tetragonal BiOBr in P4/nmm / PBE0 / maximum phonon frequency at Γ with the non-analytical term correction: 540 cm-1
P-phase NbNaO3 / r²SCAN / calculated direct band gap: 2.86 eV; vs expt.: smallest direct gap 4.45 eV (295 K, spectroscopic ellipsometry)
ThSi2 in P6/mmm / vdW-DF3-opt2 / cell volume per atom: 20.3 Å^3/atom; vs expt.: volume 19.35 Å³/atom (diffraction)
EuPO4 in P2_1/c / GGA-PBEsol / μ_spin(Eu): 6.04 μ_B
rhombohedral FeBiO3 / revTPSS / isotropic shear modulus: 43.1 GPa / Young's modulus of a randomly oriented polycrystal: 115 GPa / orientation-averaged Poisson's ratio: 0.337 / elastic stiffness constant C11: 226 GPa / elastic stiffness constant C12: 133 GPa / elastic stiffness constant C13: 62.4 GPa; vs expt.: C11 215 GPa (by acoustic pump-probe spectroscopy, on a single crystal)
In2Na2GeS6 in Cc / B3LYP / formation energy: -0.91 eV per atom
Ti5Ge3 in P6_3/mcm / vdW-DF-cx / unit-cell edge length a: 7.509 Å / unit-cell edge length c: 5.152 Å; vs expt.: a = 7.552, c = 5.234 Å (Mn5Si3 type (D8_8), X-ray diffraction)
cubic SiP2O7 in Pa-3 / vdW-DF2 / cell volume per atom: 11.7 Å^3/atom; vs expt.: SiP2O7 (P21/c): volume 11.01 Å³/atom (diffraction)
diamond cubic Si in Fd-3m / PBE0 / maximum phonon frequency at Γ with the non-analytical term correction: 531 cm-1; vs expt.: zone-centre LO phonon 64 meV (298 K)
Cs2ZnGe3Te8 in P212121, on the r2SCAN+rVV10 structure / G₀W₀@r2SCAN, plus r2SCAN's shift by spin-orbit coupling / calculated direct band gap: 1.33 eV; vs expt.: band gap 1.07 eV (orthorhombic)
wurtzite GaN in P63mc / r2SCAN+D3 / elastic stiffness constant C33: 406 GPa / elastic stiffness constant C44: 98.2 GPa / elastic stiffness constant C66: 116 GPa; vs expt.: C33 398 GPa (wurtzite), C44 105 GPa (298 K), C66 123 GPa (wurtzite, single crystal, bulk)
CsCl-type RhGd / r²SCAN / unit-cell edge length a: 3.447 Å; vs expt.: a = 3.442 Å (CsCl type)
TbVO4 in I41/amd / revPBE+D3 / elastic stiffness constant C33: 297 GPa / elastic stiffness constant C44: 44.6 GPa / elastic stiffness constant C66: 14.8 GPa; vs expt.: C66 13.1 GPa
Zn2MoO7Te in P2_1 / HSE / unit-cell edge length a: 5.167 Å / lattice constant b: 8.627 Å / unit-cell edge length c: 7.324 Å / lattice parameter β: 100.72 degrees
rock-salt TaC / r2SCAN, corrected for spin-orbit coupling / formation energy: -0.68 eV per atom; vs expt.: formation enthalpy -143.6 kJ/mol (298 K)
CsB3O5 in P2_12_12_1 / RPBE / calculated direct band gap: 5.19 eV; vs expt.: optical gap 7.42 eV (absorption edge)